{"formula": "ordered CuBS1.5Se0.5", "sg": "Pc, monoclinic", "case": "uniaxial [100] strain of +3%", "xc": "r2SCAN", "strong-absorption edge at α = 10 × 10⁴ cm⁻¹ [eV]": 2.969, "reflectance R at λ = 589 nm [%]": 27.06, "RI at 589 nm": 3.169, "k (589 nm)": 0.001, "RI at 193 nm": 2.675, "k (193 nm)": 1.238}
{"formula": "ordered Sr0.5Ca0.5S2", "sg": "P4/nbm, tetragonal", "xc": "PET-OMAD-S (machine-learned potential)", "remark": "without LO-TO splitting", "highest Γ-point phonon frequency [1/cm]": 471}
{"formula": "KBiSn2O6", "sg": "R3, rhombohedral", "case": "lattice parameters set to KBiTi2O6 values", "xc": "r2SCAN", "strong-absorption edge at α = 10 × 10⁴ cm⁻¹ [eV]": 4.196, "reflectance R at λ = 589 nm [%]": 13.80, "RI at 589 nm": 2.182, "k (589 nm)": 0.000, "RI at 193 nm": 2.157, "k (193 nm)": 0.958}
{"formula": "Ag7Al", "sg": "Pmmm, orthorhombic", "xc": "PBEsol", "formation energy from the elements [eV per atom]": -0.04}
{"formula": "lanthanum sesquitelluride", "sg": "Fddd, orthorhombic", "xc": "PET-OMat-S (machine-learned potential)", "formation energy from the elements [eV per atom]": -1.56, "experiment": "La2Te3 (I-43d): formation enthalpy -187.5 kcal/mol (298 K)"}
{"formula": "LiGeBiTe3", "sg": "P3m1", "xc": "rev-vdW-DF2", "frequency of the lowest Γ-point optical mode (negative values denote imaginary frequencies) [1/cm]": 50.86}
{"formula": "ScPt6Bi", "sg": "P4/mmm, tetragonal", "xc": "SevenNet-l3i5 (machine-learned potential)", "volume [Å³/atom]": 17.2}
{"formula": "AgIrS2", "sg": "P-3m1", "case": "on the lattice of NaIrS2", "xc": "evGW0@PBEsol", "theoretical energy gap [eV]": 0.85}
{"formula": "ordered Sn0.6Si0.4", "sg": "R-3m, rhombohedral", "case": "+1% (0001) biaxial strain", "xc": "PBEsol", "average DOS within approximately ±0.2 eV of the Fermi level [states/eV per atom]": 0.053, "strain energy [meV atom⁻¹]": 2.070, "half-trace of the in-plane stress tensor (compression negative) [GPa]": 1.167}
{"formula": "chromium(II) diphosphate", "sg": "P2_1/c, monoclinic", "xc": "PET-OMat-S (machine-learned potential)", "volume [Å³/atom]": 12.1, "experiment": "Cr2P2O7 (C2/c): volume 11.83 Å³/atom (140 K, diffraction)"}
{"formula": "GaAl4As2Sb3", "sg": "I-4m2", "xc": "r2SCAN+D4", "formation energy from the elements [eV per atom]": -0.31}
{"formula": "LaY3Ge2Mo2O16", "sg": "C2", "case": "+1.5% biaxial strain in the (010) plane", "xc": "PBEsol", "volume [Å³/atom]": 12.3}
{"formula": "ZrPtAu7", "sg": "Imm2, orthorhombic", "xc": "r2SCAN", "formation energy from the elements [eV per atom]": -0.22}
{"formula": "FePd4", "sg": "I4/m", "case": "spins parallel", "xc": "PBEsol", "magnetization M [μB/atom]": 0.89}
{"formula": "Sc6TeO4", "sg": "C2/m", "xc": "MACE-MPA-0 (machine-learned potential)", "K_0 [GPa]": 110}
{"formula": "Ag7Ge", "sg": "Fm-3m, cubic", "case": "-0.5% (001) biaxial strain", "xc": "PBEsol", "average DOS within approximately ±0.2 eV of the Fermi level [states/eV per atom]": 0.273, "strain energy [meV atom⁻¹]": 0.180, "half-trace of the in-plane stress tensor (compression negative) [GPa]": -0.396}